crystal  space group  case  functional  remark  heat of formation [eV/atom]  experiment
WMo2  P-3m1  -  PET-OMAD-S (machine-learned potential)  -  0.00  -
monoclinic HfSi2N4  Cc  -  PBE  doubtful: it includes the strain energy of another functional's geometry  -1.01  -
β-silicon nitride  -  -  PBE  doubtful: it includes the strain energy of another functional's geometry  -1.00  formation enthalpy = -828 kJ/mol (powder, 298.15 K, fluorine combustion calorimetry)
SnPbS2  P4/mmm  -  PBEsol  -  -0.50  -
WSeS (tungsten sulfoselenide)  -  isolated sheet  LDA  doubtful: it includes the strain energy of another functional's geometry  -0.79  -
monoclinic Co2Ni2SiGe  Pm  -  SevenNet-l3i5 (machine-learned potential)  -  -0.39  -
tetragonal LaSiGeTaO8  I-4m2  -  rSCAN  doubtful: it includes the strain energy of another functional's geometry  -2.84  -
monoclinic NbSnS4  P2/m  -  PBE+D3(BJ)  -  -0.77  -
WS2  P63/mmc  sheet, 1 layer  LDA  -  -1.01  -
tetragonal PbSiGe2  I-42d  -  PBE  -  0.17  -
rhombohedral NaLiTa2O6  R3  -  MACE-MPA-0+D3(BJ) (machine-learned potential)  -  -2.87  -
Ge5Si9  C2  -  LDA  -  0.02  -
rhombohedral In3GaSb3P  R3m  -  PBEsol  -  -0.08  -
rhombohedral Nb6Fe7  R-3m  -  PBEsol  -  -0.17  -
orthorhombic Cd4HgTe3Se2  Imm2  -  PET-OMat-S+D3(BJ) (machine-learned potential)  -  -0.36  -
triclinic MoWV2O8  P1  -  r2SCAN  -  -2.37  -